Calculations on SrTaNb2C6 (Cm) (-1.2% biaxial strain in the (010) plane) with DFT (PBE) yield a volume of 12.6 Å³ per atom.
With MACE-MPA-0 (machine-learned potential), we obtain for In1 Si1 Zr2 (P6$_3$/mmc) a volume of 22.4 Å³ per atom.
Calculations on ordered MgS$_{0.5}$Te$_{0.5}$ (P3m1) with DFT-LDA yield a volume of 26.8 Å³ per atom.
Calculations on Ag5 Sr1 (P6/mmm) with MS2 yield a volume of 21.2 Å³ per atom. Experimentally, it has a volume of 21.29 Å³/atom (diffraction).